At the MACE-MPA-0+D3(BJ) (machine-learned potential) level, Al2LaO6Y (No. 155) shows a mean atomic volume of 10.6 A^3/atom.
At the SevenNet-l3i5 (machine-learned potential) level, Ag3P (No. 194) shows a mean atomic volume of 18.3 A^3/atom.
At the PET-OMat-S (machine-learned potential) level, TiZnGa2 (P4/mmm) (+1% uniaxial strain along [001]) shows a mean atomic volume of 15.5 A^3/atom.
At the DFT (PBEsol) level, Cr2Te4V (No. 12) ((001) plane strained biaxially by -1%) shows a mean atomic volume of 22.0 A^3/atom.
At the SevenNet-l3i5 (machine-learned potential) level, TiMo (Cmmm) (-0.8% uniaxial strain along [010]) shows a mean atomic volume of 16.1 A^3/atom.
According to PET-OMAD-S (machine-learned potential), C8MoSi7 (No. 160) (under an applied pressure of 2 GPa) has a mean atomic volume of 10.5 A^3/atom.
At the SevenNet-0 (machine-learned potential) level, BaO6PbZr2 (No. 25) ([010] axis strained uniaxially by -0.5%) shows a mean atomic volume of 15.3 A^3/atom.
According to DFT (PBE), NiPdW2 (No. 47) has a mean atomic volume of 14.5 A^3/atom.
According to DFT (PBEsol), Sc5InN6 (C2/m) (+3% biaxial strain in the (001) plane) has a mean atomic volume of 11.9 A^3/atom.
At the PET-OMAD-S+D3(BJ) (machine-learned potential) level, B6NP5 (No. 8) shows a mean atomic volume of 10.3 A^3/atom.
At the DFT (PBEsol) level, α-ThSi2-type Si2Sr shows a mean atomic volume of 22.2 A^3/atom. Experiment gives Si2Sr (I41/amd) a volume of 22.63 Å³/atom (diffraction).
According to DFT (PBE), TaNbNi6 (Pmm2) (-1.5% biaxial strain in the (100) plane) has a mean atomic volume of 12.1 A^3/atom.